Computed values

At the rev-vdW-DF2 level, substitutional Cl on the S site (next to 3 Zr) in PtZrS2Se2 (P3m1, No. 156) (1 in 8) shows a substitution energy of -0.20 eV.
According to revPBE, the neutral Si vacancy (site 1 of 7) in Sn5Si7 (P1, No. 1) (24-atom cell, Sn-rich) (remark: doubtful: it includes the strain energy of another functional's geometry) has a defect formation energy of 0.14 eV.
At the DFT (PBEsol) level, Ga3InN4 (P3m1, No. 156) shows a calculated widest gap near the Fermi level of 0.711 eV and a calculated gap between filled and empty levels of 0.711 eV. As measured, Ga3InN4 (alloy, P63mc) has a band gap of 2.55 eV (film, 105 nm, 295 K, optical transmission).
According to DFT (PBEsol), NbTaN (P31m, No. 157) has a density of states within about 0.4 eV of the Fermi level of 0.386 states/eV per atom.
At the HSE06@PBE level, the (0001) surface plane of hexagonal sodium antimonide (P6_3/mmc, No. 194) (4.8 Å film) shows a calculated smallest direct gap of 1.097 eV. Experimentally, bulk Na3Sb (α, P63/mmc) has a band gap of 1.1 eV.
According to r2SCAN+D4, the (110) surface plane of AlB2P3 (Cmc2_1, No. 36) (5.2 Å film) has an ionization potential of 5.67 eV.
At the HSE06@PBE level, GaAl2PAs2 (Imm2, No. 44) shows a calculated band gap of 2.12 eV.
At the LAK level, TiCoSi (P-62m) shows a density of states within about 0.4 eV of the Fermi level of 0.622 states/eV per atom.
According to DFT (PBE), the (111) surface of NiSi2 (Fm-3m) (6.3 Å film) has a density of states within about 0.2 eV of the Fermi level of 0.452 states/eV per atom.
According to DFT-LDA, the (100) surface plane of cesium lead tribromide (CsPbBr3) (I4/mcm, No. 140) (4.0 Å film) has a calculated smallest direct gap of 1.693 eV.
According to PBE+D3(BJ), a 2D form of In2SeS (R3m, No. 160) (1 layer) (remark: doubtful) has an ionization potential of 6.29 eV.
At the RPBE+D3 level, a neutral Ge vacancy in SrGe2 (P-3m1) (27-atom cell) shows a calculated gap between filled and empty levels of 0.000 eV.